Simulation summary

| Crystal | Symmetry | Case | Method | Result | observed |
|---|---|---|---|---|---|
| Ta3Si3C5 | Cm | - | DFT-PBEsol | lattice constant a 4.538 Å; lattice constant b 10.02 Å; lattice constant c 5.508 Å; density 9.878 g/cm³; mean distance to the nearest neighbour 1.932 Å; β of the conventional cell 112.7 ° | - |
| HfSiC2 | R3m | substitutional Al impurity at the Si site (Al_Si), 1/7 substitution | DFT-PBEsol | lattice constant a 3.304 Å; lattice constant c 16.62 Å; mean distance from the doped site to its 4 nearest neighbours 2.103 Å; change in volume per atom 1.015 % | - |
| Ge2TeSe | Pmc21 | - | rev-vdW-DF2 | lattice constant a 4.080 Å; lattice constant b 4.411 Å; lattice constant c 11.59 Å; density 5.602 g/cm³; mean distance to the nearest neighbour 2.639 Å; mean spacing of the layers 5.795 Å | - |
| α′-InAg3 | Pm-3m | - | DFT-PBEsol | lattice constant a 4.136 Å | a = 4.144 Å (diffraction) |
| Sc3BIn | R-3m | N substituting for B, 1 in 7 | DFT (r2SCAN) | lattice constant a 6.572 Å; lattice constant c 8.042 Å; mean distance from the doped site to its 6 nearest neighbours 2.270 Å; change in volume per atom -2.240 % | - |
| MoTaS2Se2 | P-6m2 | - | PBE+D3(BJ) | lattice constant a 3.285 Å; lattice constant c 12.36 Å | - |
| yttrium nickel borocarbide | I4/mmm | - | DFT-PBE | lattice constant a 3.545 Å; lattice constant c 10.41 Å; density 6.093 g/cm³; mean distance to the nearest neighbour 1.861 Å; shortest distance between two atoms 1.494 Å | a = 3.526 Å (diffraction) |
| ScAlO3 | R3c | - | DFT (r2SCAN) | lattice constant a 5.076 Å; lattice constant c 13.14 Å | - |
| Nb2TaN3 | P-6m2 | substitutional C impurity at the N site (C_N) (next to 6 Nb), 1/12 substitution | DFT-PBEsol | lattice constant a 2.938 Å; lattice constant c 8.574 Å; mean distance from the doped site to its 6 nearest neighbours 2.214 Å; change in volume per atom 0.348 % | - |
| Fe3Re | P63/mmc | substitutional Cr impurity at the Re site (Cr_Re), 1/6 substitution | DFT-PBE | lattice constant a 5.065 Å; lattice constant c 4.039 Å; mean distance from the doped site to its 12 nearest neighbours 2.501 Å; change in volume per atom -0.984 % | - |
| EuGe2-type CaSi2 | P-3m1 | - | DFT-PBE | lattice constant a 3.890 Å; lattice constant c 4.936 Å; density 2.471 g/cm³; mean distance to the nearest neighbour 2.614 Å; shortest distance between two atoms 2.403 Å | a = 3.85, c = 5.2 Å (diffraction); CaSi2 (R-3m): density = 2.5 g/cm³ (298 K) |
| GeBiSbS4 | R3m | substitutional Sn impurity at the Sb site (Sn_Sb), 1/4 substitution | rev-vdW-DF2 | lattice constant a 3.897 Å; lattice constant c 37.87 Å; mean distance from the doped site to its 6 nearest neighbours 2.852 Å; change in volume per atom -0.370 % | - |
| MoWS2Se2 | P-6m2 | substitutional As impurity at the S site (As_S), with 25% arsenic and +1.5% equibiaxial strain parallel to (0001) in the ordered crystal's frame | PBE+D3(BJ) | lattice constant a 3.262 Å; lattice constant c 12.29 Å; mean distance from the doped site to its 3 nearest neighbours 2.579 Å; change in volume per atom -0.443 % | - |
| Ti3C2Ge MAX phase | - | - | DFT-PBEsol | lattice constant a 3.065 Å; lattice constant c 17.71 Å | a = 3.08, c = 17.76 Å (MAX phase) |
| Al2AsPO8 | I-4 | - | DFT-PBEsol | lattice constant a 7.184 Å; lattice constant c 14.99 Å | - |
| CaHCl | P63/mmc | - | DFT-PBE | lattice constant a 3.845 Å; lattice constant c 8.155 Å; density 2.434 g/cm³; mean distance to the nearest neighbour 2.485 Å; shortest distance between two atoms 2.220 Å | CaHCl (PbClF type, P4/nmm): density = 2.45 g/cm³ (298 K) |
| GaSe | P-6m2 | Ge substituting for Ga (site 1 of 2), 1 in 16 | PBE+D3(BJ) | lattice constant a 3.794 Å; lattice constant c 15.90 Å; mean distance from the doped site to its 4 nearest neighbours 2.549 Å; change in volume per atom 0.728 % | - |
| LiAu3 | Pm-3m | - | DFT (r2SCAN) | lattice constant a 4.024 Å | a = 3.973 Å (diffraction) |
| zirconium triselenide | P21/m | - | PBE+D3(BJ) | lattice constant a 5.355 Å; lattice constant b 3.727 Å; lattice constant c 9.348 Å; density 5.890 g/cm³; mean distance to the nearest neighbour 2.561 Å; β of the conventional cell 97.41 ° | a = 5.411, b = 3.749, c = 9.44 Å (on the paper's own axes) |
| SnSSe | P3m1 | substitutional P impurity at the Se site (P_Se) (site 2 of 3), 1/12 substitution | PBE+D3(BJ) | lattice constant a 3.734 Å; lattice constant c 17.95 Å; mean distance from the doped site to its 3 nearest neighbours 2.612 Å; change in volume per atom -0.609 % | - |
| NbTaAsP | Imm2 | substitutional Zr impurity at the Nb site (Zr_Nb), 1/9 substitution | DFT-PBEsol | lattice constant a 3.358 Å; lattice constant b 3.404 Å; lattice constant c 11.49 Å; mean distance from the doped site to its 6 nearest neighbours 2.605 Å; change in volume per atom 0.819 % | - |
| ordered ZnS0.75Se0.25 | Pm | substitutional Cl impurity at the S site (Cl_S) (site 3 of 3), 8.33% Cl substitution | DFT-PBEsol | lattice constant a 6.309 Å; lattice constant b 3.864 Å; lattice constant c 6.698 Å; mean distance from the doped site to its 4 nearest neighbours 2.535 Å; change in volume per atom 2.298 % | - |
| CdMgSTe | Cm | biaxially strained by -0.5% in the ordered crystal's own (11-20) plane | DFT-PBE | lattice constant a 7.495 Å; lattice constant b 4.368 Å; lattice constant c 7.576 Å | - |
| ordered W0.25Mo0.75S2 | Pmm2 | - | rev-vdW-DF2 | lattice constant a 3.168 Å; lattice constant b 12.34 Å; lattice constant c 5.488 Å | - |
| Ag3Cu3AlSn | Pm | Pd substituting for Cu (site 1 of 3), 1 in 12 | DFT-PBE | lattice constant a 4.898 Å; lattice constant b 4.466 Å; lattice constant c 5.905 Å; mean distance from the doped site to its 12 nearest neighbours 2.861 Å; change in volume per atom 0.463 % | - |
| fluorite-type cobalt disilicide | - | substitutional Zn impurity at the Co site (Zn_Co), 1/8 substitution | DFT (r2SCAN) | lattice constant a 5.355 Å; mean distance from the doped site to its 8 nearest neighbours 2.446 Å; change in volume per atom 2.370 % | - |
| ordered W0.5Mo0.5Te2 | Cm | - | PBE+D3(BJ) | lattice constant a 13.83 Å; lattice constant b 3.499 Å; lattice constant c 6.061 Å; density 9.043 g/cm³; mean distance to the nearest neighbour 2.712 Å; β of the conventional cell 98.41 ° | - |
| Sc2YN3 | C2/m | - | DFT-PBEsol | lattice constant a 5.651 Å; lattice constant b 9.769 Å; lattice constant c 3.246 Å | - |
| Cd2NF | R-3m | - | DFT-PBEsol | lattice constant a 3.459 Å; lattice constant c 16.63 Å; density 7.453 g/cm³; mean distance to the nearest neighbour 2.377 Å; shortest distance between two atoms 2.316 Å | - |
| TeSe5 | P1 | Sb substituting for Se (site 1 of 5), 20% Sb | DFT-PBEsol | lattice constant a 3.979 Å; lattice constant b 6.745 Å; lattice constant c 6.478 Å; mean distance from the doped site to its 2 nearest neighbours 2.824 Å; change in volume per atom -0.679 % | - |
| demicheleite-(Cl) (BiSCl) | Pnma | P substituting for S, 1 in 8 | PBE+D3(BJ) | lattice constant a 7.899 Å; lattice constant b 4.010 Å; lattice constant c 9.499 Å; mean distance from the doped site to its 3 nearest neighbours 2.705 Å; change in volume per atom -0.760 % | - |
| SnGe7Si4 | P3m1 | - | DFT-PBEsol | lattice constant a 3.994 Å; lattice constant c 19.80 Å | - |